Pt3SSe3Te2 (P3m1, no. 156), (0001)-plane biaxial strain: +1% by PBE+D3(BJ) => relative change in the (0001) interplanar spacing -1.371 %
WSSe, sheet by PBEsol (remark: doubtful) => IP 5.3 eV
MgGeN2 (P3m1, no. 156), pressurized to 8 GPa by HSE06@PBE => computed lowest direct bandgap 1.794 eV [experiment: MgGeN2 (Pna21): band gap = 4.28 eV (film, optical transmittance)]
RbBr (Pm-3m, no. 221), (001)-plane biaxial strain: -2% by PBEsol+D3(BJ) => lowest zone-center optical phonon frequency (negative if imaginary) 97.68 cm⁻¹, average high-frequency dielectric constant 3.174, mean long-wavelength refractive index 1.782, birefringence Δn (ne − no) 0.003 [experiment: unstrained RbBr (NaCl structure, Fm-3m): refractive index = 1.5528 (at 589 nm, 298 K); unstrained RbBr (rock-salt, Fm-3m): electronic permittivity = 2.33 (square of optical refractive index)]
Na2LaNdO4 (I-4m2, no. 119) by PBEsol => lattice parameter a 4.725 angstrom, c 11.10 angstrom, theoretical density 5.268 g/cm³, mean NN distance 2.377 angstrom, minimum distance from O to its nearest neighbors 2.354 angstrom, distance from oxygen to the furthest atom in its first coordination sphere 2.449 angstrom
AlB5As6 (P-6m2, no. 187) by PBE+D3(BJ) (remark: without LO-TO splitting) => ω_max(Γ) 737 cm⁻¹
SiC (Imm2, no. 44) by PET-OMat-S (machine-learned potential) (remark: doubtful: it includes the strain energy of another functional's geometry) => ΔEf 0.5 eV/atom [experiment: SiC (phase not stated): formation enthalpy = -0.325 eV/atom (298 K)]
SrLaCuO4 (Cmmm) by r²SCAN+rVV10 => mean density of states in a window of roughly ±0.4 eV centred on EF 0.257 states/eV per atom
antifluorite Li2Te (Fm-3m), +0.75% uniaxial strain along [001] by rSCAN => strain energy Es 0.151 meV/atom, stress along the uniaxial loading direction (positive for tension) 0.306 GPa
Ta3Nb3Si2 (R32, no. 155) by LDA => mean density of states in a window of roughly ±0.2 eV centred on EF 1.155 states/eV per atom
NbZrC2 (P4/nmm, no. 129) by PBE (remark: doubtful: it includes the strain energy of another functional's geometry) => ΔEf -0.8 eV/atom
HfPtS2Te2, sheet, εyy = +3%, other strain components zero, y in-plane and ⊥ shortest lattice vector by PBEsol (remark: doubtful) => EA 3.9 eV
WC-type VN by revPBE => ΔEf -1.0 eV/atom [experiment: VN (face centred cubic, Fm-3m): formation enthalpy = -218 kJ/mol]
NaHF2 (R-3m, no. 166) by PBEsol => lattice parameter a 3.488 angstrom, c 13.78 angstrom, theoretical density 2.127 g/cm³, mean NN distance 1.438 angstrom, minimum distance from Na to its nearest neighbors 2.320 angstrom, distance from sodium to the furthest atom in its first coordination sphere 2.320 angstrom [experiment: a = 3.468, c = 13.76 Å (298 K, X-ray powder diffraction with a tungsten internal standard), density = 2.14 g/cm³]
GeTiO4 (Cmmm, no. 65), at the lattice parameters of GeSiO4 by PBEsol => lowest zone-center optical phonon frequency (negative if imaginary) -127.1 cm⁻¹, average high-frequency dielectric constant 5.583, mean long-wavelength refractive index 2.363
PtCu (P4/mmm), at 12 GPa by r2SCAN => computed band-gap energy 0.0 eV
In3GaP4 (R3m), -1.5% uniaxial strain along [0001] by PBEsol => directionally averaged hole effective mass (harmonic mean) 0.206 m_e, strain energy Es 2.048 meV/atom, stress along the uniaxial loading direction (positive for tension) -1.773 GPa
TiMoCo2 (Cmmm, no. 65) by PET-OMat-S (machine-learned potential) => lowest zone-center optical phonon frequency (negative if imaginary) 46.45 cm⁻¹
Ca2AuInO4 (P4/mmm, no. 123) by RPBE => mean density of states in a window of roughly ±0.2 eV centred on EF 0.144 states/eV per atom
MnNbC2 (Amm2, no. 38) by PET-OMat-S (machine-learned potential) => lowest zone-center optical phonon frequency (negative if imaginary) 32.66 cm⁻¹
TiVGe2Si2 (F222, no. 22) by MACE-MPA-0 (machine-learned potential) => mean atomic volume 14 A^3/atom
Al3P2As (P3m1) by PET-MAD-S 1.6 (machine-learned potential) => bulk modulus 75 GPa
CoAl3 (Pm-3m, no. 221), +3% [111] uniaxial strain by CHGNet 0.3.0 (machine-learned potential) => strain energy Es 3.797 meV/atom, stress along the uniaxial loading direction (positive for tension) 2.619 GPa
ZnSn3O4 (P4mm) by LDA => mean atomic volume 16 A^3/atom